First-principles data

We ran r²SCAN+rVV10 on double perovskite Cs₂AgAsCl₆ (Fm3̄m) and found that its net moment is 0.00 μB per atom.

We ran r²SCANh on rhombohedral copper chromium disulfide (R3m) and found that its band gap by r2SCANh is 1.44 eV and its excess of the least direct gap over the band gap by r2SCANh is 0.55 eV. In experiments on CuCrS2 (R3m), the band gap is 0.83 eV (nanostructure, UV-vis-NIR absorption).

When cubic Cl3 I1 S1 (I4̄3m) is calculated with r²SCAN+D4, the volume is 33.0 Å³ per atom.

When monoclinic Cl2 Cr4 Cu2 Se5 Te1 (P2₁) is calculated with r²SCAN, the largest atomic moment is 2.99 μB, the magnetisation is 0.48 T and the lead of parallel spins over the best other order is 19 meV per magnetic atom.

We ran r²SCAN+rVV10 on tetragonal Fe1 I4 Li2 (P4̄2m) and found that its energy of formation is -0.88 eV per atom.

We ran r²SCAN+rVV10 on cubic palladium diantimonide (Pa3̄) and found that its volume is 22.8 Å³ per atom. In experiments on PdSb2 (Pa-3), the volume is 22.51 Å³/atom (diffraction).

We ran r²SCAN on TlCu3Ga4O12 (C2/m) and found that its energy of formation is -1.32 eV per atom.

We ran the free ion's multiplets on trigonal Ag1 In3 Sm2 (P3m1) and found that its free f ion's effective moment at 300 K is 1.6 μB.